Calculated properties

When PrAg3Se3 [P-31m] is calculated with r2SCAN+rVV10, the ΔE$_{f}$ is -0.8 eV atom⁻¹.
When KLiPt3Zn2Al3 [P4/nmm] is calculated with r2SCAN+rVV10, the bulk modulus B is 44 GPa.
When Ba7BiCu4Ir4O24 [P-1] is calculated with r2SCAN+U, the cell volume per atom is 13 A^3/atom.
We ran HSE06 on cubic perovskite BaZrO$_{3}$ and found that its calculated VBM–CBM gap is 4.7 eV. Experiment gives it a band gap of 5.1 eV (powder, UV-vis diffuse reflectance).